Crystal	Space group	Case	Method	Remark	Result	experiment
Ti3S4Te2	P3m1, #156	-	HSE06+D3(BJ)	-	density of states within about 0.2 eV of the Fermi level 0.189 states/eV per atom	-
Ni3Au2CuSn2	Pm	-	OFR2	doubtful: it includes the strain energy of another functional's geometry	formation energy 0.0 eV/atom	-
BaMn2Ge2	I4/mmm, #139	ferromagnetic (110) planes stacked antiferromagnetically	GGA-PBEsol	-	density 6.416 g/cm³; mean distance to the nearest neighbour 2.617 Å	-
LuNb2Al4	I4/mmm, #139	-	MACE-MPA-0 (machine-learned potential)	-	formation energy -0.4 eV/atom	-
YIr2Si2	P4/nmm	-2.4% uniaxial strain along [001]	revTPSS	-	density of states within about 0.2 eV of the Fermi level 0.476 states/eV per atom	-
HfFe5B2	Immm, #71	-	r²SCAN	-	calculated band gap 0.0 eV	-
alpha-cesium lead bromide	-	-	GW (G0W0 from LDA)	-	calculated band gap 2.6 eV	-
In8Al2AsPSb8	C222, #21	-	HSE06	-	calculated band gap 0.5 eV	-
Pt2Ni	P-3m1	-	r²SCAN	-	volume 14 Å³/atom	-
Sc4Ag2CuAl	R-3m, #166	-	HSE03	-	bulk modulus 84 GPa	-
CrGa	Fd-3m, #227	same cell size and shape as CrAl	HSE06	-	net magnetic moment 0.0 μB/atom	-
K2NiPbO4	P2/m	spins alternating (100) planes	GAM	-	largest spin moment on one atom 1.503 μB	-
Zr2PdSi2	P4/mbm, #127	-	SevenNet-0 (machine-learned potential)	-	energy relative to the C2/m structure -5.20 meV/atom	-
Cu2ZnTiTe4	Aem2, #39	-	GGA-PBEsol	-	formation energy -0.2 eV/atom	-
Zr4GeC2Se	P-6m2, #187	-	GGA-PBEsol	-	bulk modulus 159 GPa	-
Mn2CoGe	F-43m, #216	at 16 gigapascals	r²SCAN	doubtful	net magnetic moment 0.8 μB/atom	Mn2CoGe (F-43m) at ambient pressure: saturation moment per atom = 0.7475 μB (polycrystal, 5 K, SQUID)
Ga2TeSe4	I4/m, #87	-1% [001] uniaxial strain	PET-MAD-S 1.6 (machine-learned potential)	-	volume 27 Å³/atom	-
zirconium molybdate	P-3m1, #164	at 4.5 gigapascals	rev-vdW-DF2	-	calculated band gap 3.0 eV	-
Mo2Ni2Ge3Si	Pm	-	GGA-PBEsol	-	volume 14 Å³/atom	-
VPtS4	P2/m, #10	-	r2SCAN+rVV10	-	net magnetic moment 0.2 μB/atom	-
BiSbTe3	R3m, #160	-	r²SCAN	-	lattice constant a 4.388 Å; lattice constant c 29.92 Å; density 7.123 g/cm³; mean distance to the nearest neighbour 3.066 Å	-
AlBSb2	R3m, #160	under biaxial strain of +2.25% in the (10-10) plane	GGA-PBEsol	doubtful: two programs disagree under PBEsol	energy relative to the unstrained cell 10.89 meV/atom	-
Y7LuC3N	R3m	-	r2SCAN+SOC	-	volume 22 Å³/atom	-
NaLiZnS2	P3m1, #156	(0001) biaxial strain, ε_∥ = +1.5%, ε_⊥ = 0	rSCAN	-	calculated smallest direct gap 2.306 eV	unstrained NaLiZnS2 (alloy, P-3m1): band gap = 3.41 eV (UV-Vis transmission)